Computed values

- Ga6PAs2Sb3 (#156): PET-MAD-S 1.6 (machine-learned potential) lowest optical phonon at the zone centre (negative if imaginary) 33.68 cm⁻¹, mean lattice thermal conductivity at 300 K 17.62 W/(m K), lattice thermal conductivity across the c axis at 300 K 19.70 W/(m K), lattice thermal conductivity along the c axis at 300 K 13.45 W/(m K), mean lattice thermal conductivity at 300 K with a single isotope of each element 17.97 W/(m K)
- Zn3S2Te (#156): r²SCAN-L volume 22.5 Å³ per atom
- Ge2Si3 (#166): PBEsol+SOC (remark: doubtful: it includes the strain energy of another functional's geometry) formation energy 0.02 eV per atom
- Ag2AsS3 (Imm2), -1.5% biaxial strain in the (100) plane: DFT-HSE06 (remark: doubtful: it relaxed to a cell whose proportions differ from the given one's by over 8%) calculated band gap 0.00 eV
- MgMn2Au3 (#123): DFT-HSE06 (remark: not the ground state; without LO-TO splitting) highest zone-center phonon 241 cm⁻¹
- zinc monoselenide (#160), -2% isotropic strain within the (0001) plane: PET-OMat-S (machine-learned potential) (remark: without LO-TO splitting) highest zone-center phonon 232 cm⁻¹; vs lab value: unstrained ZnSe (zinc blende, F-43m): highest zone-centre phonon = 205 cm⁻¹ (powder, 300 K, Raman scattering)
- Zr3VC4 (Cmmm): PET-OMAD-S (machine-learned potential) formation energy -0.76 eV per atom
- V2SbS (R3m): OFR2 formation energy -0.33 eV per atom
- CaScCu2Ga2 (#164): DFT-PBEsol formation energy -0.47 eV per atom
- BaInSnH (#156): DFT-PBEsol elastic constant C13 21.24 GPa, elastic constant C33 41.80 GPa, elastic constant C44 31.78 GPa, Poisson's ratio (Hill average) 0.205, longitudinal speed of sound in a polycrystal 3.550 km/s, transverse speed of sound in a polycrystal 2.163 km/s
- CsRb3Fe2O4 (#38): DFT-r2SCAN density 3.955 g/cm³, mean distance to the nearest neighbour 2.225 Å, lattice constant a 5.809 Å, lattice constant b 5.820 Å, lattice constant c 14.03 Å, mean distance from the Fe site to its 2 nearest neighbours 1.747 Å
- Ba2Sn3O8 (#12), -1.5% isotropic strain within the (001) plane: DFT-PBEsol volume 15.8 Å³ per atom